Computed values

DFT-PBEsol run on HgZn4S2Te3 (R3m), (11-20) surface, 6.2 Å film finished: ionization potential = 5.42 eV
DFT (r2SCAN) run on β-magnesium molybdate (C2/m, monoclinic), Mg-site Ga (Ga_{Mg}) (site 2 of 2), 12.5% Ga doping finished: net spin moment of the cell = 1 μB
hybrid DFT (HSE06) run on tetragonal ordered Hg0.5Zn0.5Se0.25Te0.75 (P-4m2, tetragonal), Zn-site vanadium, 1 in every 8 substituted (remark: doubtful: it includes the strain energy of another functional's geometry) finished: substitution energy = -0.23 eV
HSE12s run on Pd5Zn2Si (Pbam) finished: theoretical band gap = 0.00 eV
hybrid DFT (HSE06) run on monoclinic lithium orthotantalate (P2/c, monoclinic), Li-site Pt (Pt_{Li}) (site 3 of 3), 1 in every 12 substituted (remark: doubtful) finished: theoretical widest gap near the Fermi level = 2.328 eV [lab value: undoped Li3TaO4 (alloy, Fm-3m): band gap = 4.65 eV]
DFT (LDA) run on orthorhombic La3Pd2Au3 (Cmcm, orthorhombic) (remark: doubtful: it includes the strain energy of another functional's geometry) finished: energy of formation = -0.78 eV per atom
hybrid DFT (HSE06) run on tetragonal Sc3Pt2In (P4/mmm, tetragonal), (101)-oriented surface, 12.6-Å-thick slab finished: work function = 3.76 eV
DFT (r2SCAN) run on Ba2SnSiGe2 (Pc) finished: density of states within about 0.4 eV of the Fermi level = 0.140 states/eV per atom, energy of mixing from BaSiGe and BaSnGe in the P2/c structure = 11.56 meV/atom
TM run on trigonal Mg2ScPd2 (P-3m1, trigonal), (0001)-oriented surface, 11.0-Å-thick slab finished: work function = 3.46 eV
DFT (LDA) run on rhombohedral SrCuAl2 (R-3m, rhombohedral) finished: density of states within about 0.4 eV of the Fermi level = 0.581 states/eV per atom
DFT-PBEsol run on orthorhombic PdSe2 (Pbca), Re substituting for Pd, 1 in 8 (remark: doubtful: it includes the strain energy of another functional's geometry) finished: substitution energy = 0.19 eV
HISS run on monoclinic RuFeP4 (P2/m, monoclinic), (110)-oriented surface, 7.3-Å-thick slab finished: electron affinity = 4.97 eV